| Formula | Space group | Method | Computed least direct gap with spin-orbit coupling [eV] | experimental value |
|---|---|---|---|---|
| rhombohedral Sr4PtO6 | R-3c | r2SCAN meta-GGA | 2.62 | - |
| tetradymite-type Sb2Te2Se | R-3m | r2SCAN+rVV10 | 0.08 | band gap = 0.34 eV (296 K, optical transmission) |
| monoclinic YWN3 | C2/c | r2SCAN meta-GGA | 2.83 | - |
| TlPd2Se3 | P-3m1 | r2SCAN meta-GGA | 0.39 | - |